{"formula": "PmZnSbO", "sg": "P4/nmm", "xc": "DFT (PBEsol)", "mean atomic volume [A^3/atom]": 20}
{"formula": "Cs4CrAgAs3", "sg": "Pm", "xc": "r2SCAN+rVV10", "mean atomic volume [A^3/atom]": 35}
{"formula": "NaMnAs", "sg": "P4/nmm", "xc": "r2SCANh", "mean atomic volume [A^3/atom]": 21, "lab value": "volume 20.87 Å³/atom (diffraction)"}
{"formula": "hexagonal perovskite rubidium nickel chloride", "xc": "r2SCAN+U", "mean atomic volume [A^3/atom]": 25, "lab value": "volume 24.74 Å³/atom (diffraction)"}
{"formula": "Lu2Ge2O7 (lutetium pyrogermanate)", "sg": "P41212", "xc": "HSE06 hybrid DFT", "mean atomic volume [A^3/atom]": 13, "lab value": "volume 12.43 Å³/atom (diffraction)"}
{"formula": "SrMgPd3Ge", "sg": "P-6m2", "xc": "r2SCAN meta-GGA", "mean atomic volume [A^3/atom]": 19}
{"formula": "LaCo2Ga2", "sg": "I4/mmm", "xc": "r2SCAN meta-GGA", "mean atomic volume [A^3/atom]": 18}
{"formula": "CoO (cobalt monoxide)", "sg": "Pbca", "xc": "r2SCAN+U", "mean atomic volume [A^3/atom]": 13, "lab value": "CoO (Fm-3m): volume 9.65 Å³/atom (diffraction)"}
{"formula": "PbHgAu4S4", "sg": "C2", "xc": "optB86b-vdW", "mean atomic volume [A^3/atom]": 23}
{"formula": "Sn3Ge2As2Te5", "sg": "Cm", "xc": "rev-vdW-DF2", "mean atomic volume [A^3/atom]": 29}
{"formula": "MgTiNb2N4", "sg": "Pnnm", "xc": "r2SCAN meta-GGA", "mean atomic volume [A^3/atom]": 10}
{"formula": "NaErO2", "sg": "C2/c", "xc": "r2SCAN meta-GGA", "mean atomic volume [A^3/atom]": 13, "lab value": "volume 13.46 Å³/atom (diffraction)"}
{"formula": "Rb2NiAuF6", "sg": "P4/mmm", "xc": "r2SCAN+U", "mean atomic volume [A^3/atom]": 16}
{"formula": "Mg2SnS4", "sg": "Pmn21", "xc": "r2SCAN meta-GGA", "mean atomic volume [A^3/atom]": 25}
{"formula": "LiBPO4F", "sg": "Cc", "xc": "r2SCAN meta-GGA", "mean atomic volume [A^3/atom]": 11}
{"formula": "MoCoP", "sg": "Pnma", "xc": "DFT (PBE)", "mean atomic volume [A^3/atom]": 12}
{"formula": "KMgH3 (potassium magnesium hydride)", "sg": "Pm-3m", "xc": "r2SCAN+rVV10", "mean atomic volume [A^3/atom]": 13, "lab value": "volume 13.04 Å³/atom (diffraction)"}
{"formula": "CsLaSe2", "sg": "R-3m", "xc": "r2SCAN meta-GGA", "mean atomic volume [A^3/atom]": 36}
{"formula": "FeTaO4 (iron(III) tantalate)", "sg": "P-421m", "xc": "r2SCAN+U", "mean atomic volume [A^3/atom]": 11}
{"formula": "TlNbOBr4", "sg": "C2", "xc": "r2SCAN+rVV10", "mean atomic volume [A^3/atom]": 27}
{"formula": "MnAs2O6", "sg": "P-31m", "xc": "r2SCAN meta-GGA", "mean atomic volume [A^3/atom]": 10}
{"formula": "Rb2CuC3", "sg": "R3m", "xc": "HSE06 hybrid DFT", "mean atomic volume [A^3/atom]": 29}
{"formula": "KBaIr2Ge6", "sg": "Amm2", "xc": "r2SCAN meta-GGA", "mean atomic volume [A^3/atom]": 21}
{"formula": "TlCl2", "sg": "I4/mcm", "xc": "r2SCAN+rVV10", "mean atomic volume [A^3/atom]": 30}
{"formula": "UMo13P9", "sg": "P-6m2", "xc": "r2SCAN meta-GGA", "mean atomic volume [A^3/atom]": 15, "lab value": "volume 14.57 Å³/atom (diffraction)"}
{"formula": "RbPb3", "sg": "P63/mmc", "xc": "r2SCAN meta-GGA", "mean atomic volume [A^3/atom]": 38}
{"formula": "LaPdAs", "sg": "P63/mmc", "xc": "r2SCAN meta-GGA", "mean atomic volume [A^3/atom]": 22}
{"formula": "TiCl2 (titanium dichloride)", "sg": "Fd-3m", "xc": "r2SCAN+U+rVV10", "mean atomic volume [A^3/atom]": 23}
{"formula": "KCo4O8", "sg": "R3m", "xc": "r2SCAN meta-GGA", "mean atomic volume [A^3/atom]": 13}
{"formula": "LuAuBe4", "sg": "F-43m", "xc": "r2SCAN meta-GGA", "mean atomic volume [A^3/atom]": 13}
{"formula": "Ce3TiSb5", "sg": "P63/mcm", "xc": "r2SCAN meta-GGA", "mean atomic volume [A^3/atom]": 27, "lab value": "volume 26.65 Å³/atom (295 K, diffraction)"}
{"formula": "Ag2SO4 (silver sulphate)", "sg": "Fddd", "xc": "r2SCAN+rVV10", "mean atomic volume [A^3/atom]": 13, "lab value": "volume 13.40 Å³/atom (diffraction)"}